Computed values

* BiAs3Se2Te4 (R3m): LDA (remark: doubtful: the gap is so narrow that the bands may be crossed or inverted) calculated band gap 0.04 eV
* Na5H7Se4O18 (P-1): r²SCAN calculated band gap 4.24 eV
* In3Al2BAs6 (Cm): rSCAN calculated band gap 0.23 eV
* cubic SrVO3 (Pm-3m), (111)-plane biaxial strain: -0.5%: GGA-PBE calculated band gap 0.00 eV
* CdSnP2 (P3m1), uniaxial strain ∥ [11-20]: +1.5%, transverse dimensions constant: PBE+D3(BJ) calculated band gap 0.00 eV [experiment: unstrained CdSnP2 (I-42d): band gap 1.14 eV]
* PbAl2HfO6 (Imm2): GW (G0W0 from PBE) calculated band gap 4.79 eV
* Pt2MgCoO4 (P2/m): r²SCAN calculated band gap 0.00 eV
* kappa-Al2O3: HSE06@PBE calculated band gap 6.70 eV [experiment: Al2O3 (phase not stated): band gap 8.7 eV]
* TiO2 (P42/nmc): WC calculated band gap 2.39 eV [experiment: TiO2 (anatase, I41/amd): band gap 3.2 eV]
* Sb2SeTe2 (R3m), (0001)-plane biaxial strain: +1.6%: r2SCAN+rVV10 calculated band gap 0.16 eV [experiment: unstrained Sb2SeTe2 (R-3m): band gap 0.34 eV (296 K, optical transmission)]
* rutile-type NiF2: HSE06 calculated band gap 5.97 eV [experiment: band gap 9.0 eV]
* cubic LaAlO3 (Pm-3m): GGA-PBEsol calculated band gap 3.43 eV [experiment: LaAlO3 (phase not stated): band gap 5.8 eV]
* GaIn6As5Sb2 (R3m): r²SCAN calculated band gap 0.00 eV
* ordered Hf0.75Ti0.25S2, ultrathin sheet, biaxially strained in plane by -1%: HSE06+D3(BJ) calculated band gap 1.33 eV
* NbCo2Al (P4/mmm): GGA-PBE calculated band gap 0.00 eV
* LaBiAl2O6 (P42/mcm): HSEsol calculated band gap 3.88 eV